Computed values

| Crystal | Symmetry | Case | Method | ΔHf [eV per atom] | experiment |
|---|---|---|---|---|---|
| MoNbHfN3 | No. 146 | - | r2SCAN | -1.24 | - |
| Fe8LaCa3As8 | No. 123 | - | r2SCAN | -0.62 | - |
| AlGaBeSbAsTe | No. 156 | - | r2SCAN+rVV10 | -0.36 | - |
| GaIn3GeTe4 | No. 205 | - | r2SCAN+rVV10 | -0.31 | - |
| Al3TlRbCs3S8 | No. 2 | - | r2SCAN | -1.36 | - |
| PtNi2Ti | No. 63 | - | r2SCAN | -0.68 | - |
| BeB12H12 | P62 | - | r2SCAN | -0.18 | - |
| Sn3Zr2Hf4N4 | No. 156 | - | r2SCAN | -1.27 | - |
| AlCdMgLiO4 | No. 7 | - | r2SCAN | -2.50 | - |
| Nd4B4C4TeSe2 | No. 64 | - | r2SCAN+rVV10 | -0.99 | - |
| Al7AuSr2 | No. 115 | - | r2SCAN | -0.36 | - |
| NaMg2AlTe4 | Pc | - | r2SCAN+rVV10 | -0.89 | - |
| AlIrSi | No. 38 | - | r2SCAN | -0.66 | - |
| ScNa3Cl6 | No. 193 | - | r2SCAN+rVV10 | -2.26 | - |
| Al12MgBa7KSbO24 | No. 160 | - | r2SCANh | -3.09 | - |
| TiPt3Ag2Se6 | No. 164 | - | r2SCAN+rVV10 | -0.55 | - |
| Cu3Se2 | No. 230 | without spin polarization | r2SCAN | -0.04 | Cu3Se2 (P-421m): formation enthalpy = -94.6 kJ/mol (powder, 298.15 K, EMF) |
| SnIrTiLi | No. 216 | - | r2SCAN+rVV10 | -0.76 | - |
| Ag3TaTe4 | I-42m | - | r2SCAN | -0.15 | - |
| Ni8In4MoTe8 | P63/mmc | - | r2SCAN+rVV10 | -0.22 | - |
| Bi3SbSe4S4 | No. 8 | - | vdW-DF-cx | -0.30 | - |
| ZnBa2O3 | No. 44 | - | r2SCAN | -2.34 | - |
| OsHf16Zn15O48 | No. 1 | - | r2SCAN | -2.82 | - |
| ZnSi5P | No. 164 | - | r2SCAN+rVV10 | -0.07 | - |
| Nb8Zn4Ga20H | Pmm2 | no spin | r2SCAN | -0.31 | - |
| ReB3 | P-3m1 | - | r2SCAN | -0.31 | - |
| CsCuTeS7 | P-1 | - | r2SCAN+rVV10 | -0.27 | - |
| Ta2TiB6 | No. 166 | - | r2SCAN | -0.85 | - |
| Zr5Si3O | No. 193 | - | r2SCAN | -1.39 | - |
| TaZn2Sr4SbO10F2 | No. 8 | - | r2SCAN | -2.78 | - |
| CuAl5Te4S4 | P1 | - | r2SCAN+rVV10 | -0.77 | - |
| SrNb3O6 | P-6 | - | r2SCAN | -2.79 | - |